Simulation summary

PBE predicts that LaScTa2O8 (P2, monoclinic) has a volume of 13.1 Å³ per atom.
In experiments on SiO2 (P42/mnm), the optical gap is 8.75 eV (single crystal, 290 K, optical absorption threshold). PBEsol predicts that silica (Pccn, orthorhombic) has a calculated smallest direct gap of 5.586 eV.
When unstrained BaTiO3 (Pm-3m) is measured, the band gap is 3.41 eV (thermal gap from high-temperature equilibrium conductivity (above 600 C), conductivity minimum vs PO2). GW (G0W0@PBE) predicts that cubic barium titanate (Pm-3m, cubic) (under uniaxial strain of +2% in the [001] direction) has a calculated band gap of 2.96 eV.
As measured, Sr2MnO4 (I4/mmm) has an ordered moment of 2.42 μB (K2NiF4 type, for Mn, along c, neutron diffraction). r²SCAN+rVV10 predicts that Ruddlesden-Popper Sr2MnO4 has a largest spin moment on one atom of 2.725 μB.
PBE gives LuCoC2 (Amm2, orthorhombic) a volume of 11.5 Å³ per atom.
PET-OMat-S (machine-learned potential) gives InGa2Al2P5 (R3m) (remark: without LO-TO splitting) a highest zone-center phonon frequency of 444 cm⁻¹.
PET-MAD-S 1.6 (machine-learned potential) predicts that Hg2NF (R3m, rhombohedral) has an elastic constant C11 of 75.36 GPa, an elastic constant C12 of 89.14 GPa, an elastic constant C13 of 36.56 GPa, an elastic constant C33 of 64.52 GPa and an elastic constant C44 of 1.39 GPa.
PBE+D3(BJ) predicts that ordered MoS1.5Se0.5 (P21/m, monoclinic) has a volume of 17.9 Å³ per atom.
PBE gives CdMnTe2 (Cm, monoclinic) a mean electron effective mass of 0.15 electron masses.
rVV10 predicts that InB2N2Sb (Cm, monoclinic) has a mean distance from the In site to its 2 nearest neighbours of 2.492 Å.
HSE06@PBE predicts that zinc hexafluorostannate (Pm, monoclinic) has a calculated band gap of 4.03 eV.
PET-OMat-S (machine-learned potential) predicts that ordered Ge1.5Si1.5N4 (P-6, hexagonal) (ε_biax = +0.8% in the (11-20) plane) has a volume of 11.7 Å³ per atom.
EAM (force field) gives CuNi3 (Pm-3m, cubic) (at a pressure of 4 GPa) (remark: without LO-TO splitting) a highest zone-center phonon frequency of 323 cm⁻¹.
PBE predicts that ordered Ga0.5Al0.5Sb (R3m, rhombohedral) has a lattice constant a of 4.401 Å, a lattice constant c of 21.53 Å, a density of 4.693 g/cm³ and a mean distance to the nearest neighbour of 2.693 Å.
PBEsol predicts that ordered Cd0.5Zn2.5Sb2 (P-42m, tetragonal) has a density of states within about 0.2 eV of the Fermi level of 0.228 states/eV per atom.
LDA predicts that Ca2CdSnCl8 (P4mm, tetragonal) (at a pressure of 1.5 GPa) has a volume of 24.5 Å³ per atom.
PBEsol predicts that ordered In0.5Ga0.5AlO3 (Cm, monoclinic) (ε_biax = +1.5% in the (010) plane) has a lattice constant a of 12.51 Å, a lattice constant b of 3.043 Å, a lattice constant c of 5.979 Å, a density of 5.018 g/cm³, a mean distance to the nearest neighbour of 1.861 Å and a shortest distance from O to its first shell of neighbours of 1.776 Å.
PBEsol gives osbornite (titanium nitride) a density of states within about 0.2 eV of the Fermi level of 0.418 states/eV per atom and a mean Fermi velocity of 7.133 10⁵ m/s.
PET-OMAD-S (machine-learned potential) predicts that A15 V3Al (remark: doubtful: the cell is unstable against strain in DFT) has a shear modulus (Hill average) of 27.40 GPa, a Young's modulus (Hill average) of 77.46 GPa, an elastic constant C11 of 177.6 GPa, an elastic constant C12 of 135.2 GPa, an elastic constant C44 of 32.56 GPa and a Poisson's ratio (Hill average) of 0.413.
PBEsol predicts that LaRhSi3 (I4mm) has a volume of 17.6 Å³ per atom.
PBE+U gives NaCuFeF6 (P321, trigonal) a lattice constant a of 9.074 Å and a lattice constant c of 4.937 Å.
revPBE gives Cs2SnClI5 (I4mm, tetragonal) (at a pressure of 4 GPa) a volume of 38.2 Å³ per atom.
GW (G0W0@PBE) predicts that half-Heusler HfPtGe has a calculated band gap of 1.49 eV.
As measured, unstrained V2AlC (MAX phase, P63/mmc) has a band gap of 0 eV (a metal, no gap). PBEsol predicts that vanadium aluminum carbide MAX phase (under uniaxial strain of +1% in the [0001] direction) has a calculated band gap of 0.00 eV.
PET-OMat-S (machine-learned potential) predicts that MgGdCo4 (F-43m, cubic) (remark: not the ground state; without LO-TO splitting) has a highest zone-center phonon frequency of 263 cm⁻¹.
As measured, FeAsS (P21/c) has a = 5.761, b = 5.684, c = 5.767 Å (single crystal, 298 K, single-crystal X-ray diffraction, on the paper's own axes). As measured, unstrained FeAsS (arsenopyrite, P21/c) has a density of 6.1 g/cm³. PBEsol predicts that iron arsenic sulfide (P21/c, monoclinic) (ε_biax = +1% in the (100) plane) has a lattice constant a of 5.664 Å, a lattice constant b of 5.661 Å, a lattice constant c of 5.753 Å, a density of 6.342 g/cm³, a mean distance to the nearest neighbour of 2.239 Å and a shortest distance from As to its first shell of neighbours of 2.371 Å.
PBE gives Pt3Cd3Sn2 (Pm, monoclinic) (remark: doubtful: it includes the strain energy of another functional's geometry) a formation energy of -0.27 eV per atom.
LAK gives Ga5AlN6 (P31m, trigonal) (under uniaxial strain of +2% in the [11-20] direction) a calculated band gap of 2.79 eV.
Stillinger-Weber (force field) gives ordered Cd0.25Zn0.75Se0.5Te0.5 (Pm, monoclinic) a bulk modulus of 65 GPa.
r2SCAN predicts that Cu5NiSn2 (Amm2, orthorhombic) has a formation energy of 0.00 eV per atom.
r2SCAN predicts that ordered Sn0.5Si0.5O2 (Cc, monoclinic) (under uniaxial strain of -1.2% in the [010] direction) has a mean electron effective mass of 0.52 electron masses.
PBE+D3(BJ) gives PbCdI4 (P3m1, trigonal) a mean electron effective mass of 0.51 electron masses.